Simulation summary

We ran GGA-PBEsol on BaS3 (P-42_1m) and found that its V/N is 23.8 Å3/atom. In experiments on BaS3 (P21212), the volume is 24.16 Å³/atom (diffraction). We ran rigid-ion Morse (force field) on ordered Sn0.25Ge0.75O2 (Immm) and found that its V/N is 10.0 Å3/atom. When MgGeO2 (R-3m) is calculated with GGA-PBEsol, the V/N is 11.3 Å3/atom. We ran r²SCAN on B2 ZnAu (Pm-3m) and found that its V/N is 15.6 Å3/atom. In experiments on ZnAu (Pm-3m), the volume is 15.58 Å³/atom (diffraction).